First-principles data

GeSiO4 (F-43m, #216) by HSE -> computed band gap 6.23 eV
FeCl2 (C2/m, #12) by rSCAN (remark: not the ground state) -> computed band gap 0.00 eV
ZnMg3S3Se (Pmm2, #25), -1% biaxial strain in the (001) plane by GGA-PBE -> computed band gap 2.64 eV
elpasolite Cs2LiLaCl6 (Fm-3m), at 1 GPa by rSCAN -> computed band gap 5.24 eV
WO3 (P4/nmm), +2.25% uniaxial strain along [001] by GW (G0W0 from PBE) -> computed band gap 1.17 eV [expt.: unstrained WO3 (P21/c): band gap = 2.7 eV]
InScAl2N4 (P2/m, #10) by PBE0 -> computed band gap 3.76 eV
TiZrCa2O6 (P4mm, #99) by SCAN -> computed band gap 3.49 eV
B4N2AsP (P1, #1), +1% uniaxial strain along [001] by r2SCAN+rVV10 -> computed band gap 0.00 eV
Fe3Co (Pm-3m), on the lattice of Fe3Pt by GGA-PBE -> computed band gap 0.00 eV
Zr4SSeTe6 (Pm) by HSEsol -> computed band gap 0.00 eV
In5P3Sb2 (Cm, #8), +1.2% biaxial strain in the (001) plane by r2SCAN+rVV10 -> computed band gap 0.25 eV
MgGeN2 (P3m1) by GGA-PBE (remark: doubtful: the gap is so narrow that the bands may be crossed or inverted) -> computed band gap 0.09 eV [expt.: MgGeN2 (Pna21): band gap = 4.28 eV (film, optical transmittance)]